Calculated properties

Task: estimate the PET-MAD-S 1.6 (machine-learned potential) result for cubic CsPbBr3.
Answer: mean atomic volume 41.9 Å3/atom
Experimentally, it has a volume of 40.45 Å³/atom (diffraction).

Task: estimate the DFT-PBEsol result for Hf4WN4 in I4/m (+3.6% (100) biaxial strain).
Answer: mean atomic volume 12.6 Å3/atom

Task: estimate the MACE-MPA-0 (machine-learned potential) result for Cr3Si-type Mo3Al.
Answer: mean atomic volume 15.3 Å3/atom

Q: What does DFT-PBEsol give for V3In2 in R-3m (P = 2 GPa)?
A: The mean atomic volume is 15.7 Å3/atom.

Q: What does SevenNet-0 (machine-learned potential) give for MgTa2S4 in Imm2 (at 12 GPa)?
A: The mean atomic volume is 16.8 Å3/atom.

Q: What does r2SCAN-L give for MnPt4Pd3 in I4/mmm?
A: The mean atomic volume is 15.3 Å3/atom.

Q: What does HISS give for Nb7Ru in Im-3m?
A: The mean atomic volume is 17.1 Å3/atom.

Q: What does DFT-HSE06 give for Li3NbO4 in P2/c?
A: The mean atomic volume is 9.3 Å3/atom.
In the lab, Li3NbO4 (C2/m) shows a volume of 9.48 Å³/atom (300 K, diffraction).

Q: What does PET-OMat-S (machine-learned potential) give for ordered In0.25Al0.75Sb0.25As0.75 in P1?
A: The mean atomic volume is 26.5 Å3/atom.

Task: estimate the PET-MAD-S 1.6 (machine-learned potential) result for B6P5As in Cm.
Answer: mean atomic volume 12.0 Å3/atom

Q: What does DFT-PBEsol give for Ag2O in R-3m?
A: The mean atomic volume is 13.7 Å3/atom.
As measured, Ag2O (Pn-3m) has a volume of 17.98 Å³/atom (diffraction).

Q: What does MACE-MPA-0 (machine-learned potential) give for RbNaAuBr4 in Pmmm?
A: The mean atomic volume is 36.0 Å3/atom.

Q: What does DFT-PBEsol give for LaCaPO in R-3m?
A: The mean atomic volume is 22.1 Å3/atom.

Task: estimate the DFT-r2SCAN result for Zr4HfAlN6 in C2/m (+0.5% (001) biaxial strain).
Answer: mean atomic volume 12.9 Å3/atom

Task: estimate the mBEEF result for CaMgZnSi2 in I-4m2.
Answer: mean atomic volume 19.7 Å3/atom

Q: What does MACE-MPA-0 (machine-learned potential) give for LaCo in Cmcm?
A: The mean atomic volume is 22.9 Å3/atom.